Simulation summary

GGA-PBEsol predicts that TlInSn₂Bi₂ intermetallic (Pm, #6) has a computed E_g of 0.0 eV.

HISS gives Zn3Sn2Se2Te3 (C2/m) (remark: doubtful: it relaxed to a cell whose proportions differ from the given one's by over 8%) a computed E_g of 0.2 eV.

r²SCAN+D3(BJ) predicts that beta-InSe (+1.2% shear strain between [1-100] and [11-20]) has a computed E_g of 0.9 eV. Measurements on unstrained InSe (P63/mmc) find a band gap of 1.28 eV.

HSE12s predicts that NbW5 (C2/m) has a computed E_g of 0.0 eV.

HSE06+D3(BJ) gives C₄H₅PO₄S (P-1, #2) a computed E_g of 4.0 eV.

HSE12s gives In₆Al₂O (indium aluminum oxide) (Fm-3m, #225) a computed E_g of 0.0 eV.

GGA-PBEsol gives Mn₂CuGa intermetallic (P4/mmm, #123) a computed E_g of 0.0 eV.

DD-PBE0 gives SrHfO3 (P63/mmc) a computed E_g of 5.9 eV. In the lab, SrHfO3 (cubic perovskite, Pm-3m) shows a band gap of 6.1 eV.

HSEsol gives SrPd2Si2 (P4/nmm) a computed E_g of 0.0 eV.

AM05 predicts that MoZrW2C4 (P2/m) has a computed E_g of 0.0 eV.

r²SCANh gives LuS₂ (lutetium sulfide) (P2₁/c, #14) a computed E_g of 1.3 eV.

DD-r²SCANH predicts that C₇H₅F₂NO (P2₁, #4) (at 4 GPa) has a computed E_g of 5.8 eV.

PBE0 gives ordered In₀.₂₅Al₀.₇₅As₀.₇₅P₀.₂₅ (Amm2, #38) (+3% shear strain between [100] and [001]) a computed E_g of 2.5 eV.

r²SCAN gives Hf₂IrSi₂ (hafnium iridium silicide) (C2/m, #12) a computed E_g of 0.0 eV.

r²SCANh predicts that AgEuTeF (P4/nmm, #129) has a computed E_g of 1.4 eV.

HSE gives Ca4CoNi3Ga8 (Cm) (on the lattice of Ba4CoNi3Ga8) a computed E_g of 0.0 eV.

HISS gives WTiS₃Se (R3m, #160) a computed E_g of 0.0 eV.

HISS gives CaCoF6 (R-3m) (on the lattice of BaCoF6) a computed E_g of 3.4 eV.

PBEsol+DMFT gives MnSnCl₆ (manganese tin chloride) (P312, #149) (remark: not the ground state) a computed E_g of 1.9 eV.

HSE gives ordered ZrTa₁.₅Nb₀.₅N (P4mm, #99) (+1.6% biaxial strain in the (001) plane, other dimensions held) a computed E_g of 0.0 eV.

BEEF-vdW gives MnP-type PdGe (-3.6% biaxial strain in the (001) plane) a computed E_g of 0.0 eV.

SCAN predicts that ZrMo₃ intermetallic (Fm-3m, #225) (on the lattice of TiMo3) has a computed E_g of 0.0 eV.

HSE06+D3 predicts that CuNCO (P2₁/m, #11) (-0.75% biaxial strain in the (001) plane) has a computed E_g of 4.5 eV.

r²SCAN-L gives cubic TiS₂ (Fd-3m, #227) a computed E_g of 0.0 eV. Measurements on TiS2 (P-3m1) find a band gap of 0.2 eV (approximate, degenerate semiconductor).

MS-B86bl gives IrSn intermetallic (Pm-3m, #221) a computed E_g of 0.0 eV.

HSE gives Lu2Ge2O5 (P-3m1) a computed E_g of 1.3 eV.

BEEF-vdW predicts that Eu2CuAu3Ge4 (C222) has a computed E_g of 0.0 eV.

HSEsol predicts that hcp Ru (P6₃/mmc, #194) (+1.5% uniaxial strain along [11-20]) has a computed E_g of 0.0 eV. When unstrained Ru (P63/mmc) is measured, the band gap is 0 eV (a metal, no gap).

HSE gives CdCuAgSiSe₄ (I-4, #82) a computed E_g of 1.4 eV.

r²SCAN predicts that ordered Mg₀.₈Zn₀.₂Se (R-3m, #166) has a computed E_g of 1.5 eV.

GGA-PBEsol predicts that pyrochlore Ir₂Bi₂O₇ (+0.8% uniaxial strain along [111]) has a computed E_g of 0.0 eV. When unstrained Ir2Bi2O7 (Fd-3m) is measured, the band gap is 0 eV (a metal, no gap).

PBEsol+SOC gives ordered Cd₀.₅Zn₀.₅Te (P-4m2, #115) (+3% uniaxial strain along [110]) a computed E_g of 0.4 eV.